## delta-gallium(II) selenide in No. 186, (0001) face
HSE06, as a correction to r2SCAN+rVV10 results
ionisation energy by HSE06: 5.33 eV
electron affinity by HSE06 at the most stable face: 3.62 eV
experiment: GaSe (P-6m2): ionisation energy 5.4 eV (ultraviolet photoemission in ultrahigh vacuum); GaSe (phase not stated): electron affinity 3.35 eV

## hafnium nitride Hf4N3 in No. 160, single germanium impurity atom
DFT (r2SCAN) results
heat of solution of Ge: 1.16 eV
heat of solution of Ge at saturation: 2.66 eV
change of volume by one atom of Ge: 2.5 Å³

## Ca3Pt2 intermetallic in No. 148, (0001) face
DFT (r2SCAN) results
work function: 2.76 eV

## hafnium zirconium nickel antimonide Hf8Zr2NiSb5 in No. 97
DFT (r2SCAN) results
formation energy: -0.58 eV/atom

## dysprosium indium selenide Dy3InSe2 in No. 71
r2SCAN+rVV10 results
remark: 4f moments left out
net magnetic moment: 0.00 μB/atom

## Sc2Zn2In intermetallic in No. 127, (310) face
DFT (r2SCAN) results
surface energy: 1.36 J/m2

## Mg4Cu in P4/mbm
DFT (r2SCAN) results
formation energy: 0.01 eV/atom

## lanthanum titanium nitride La2TiN3 in No. 15
DFT (r2SCAN) results
formation energy: -1.65 eV/atom

## HfTaC in Pnma, (102) surface
DFT (r2SCAN) results
surface energy: 2.84 J/m2

## La2CdO2Se2 in No. 137
r2SCAN+rVV10 results
formation energy: -2.68 eV/atom

## barium rhodium silver hydride BaRhAgH6 in No. 216
hybrid DFT (HSE06) results
calculated band gap: 4.07 eV

## C15 Laves phase BaPt2
r2SCAN+rVV10 results
bulk modulus: 123 GPa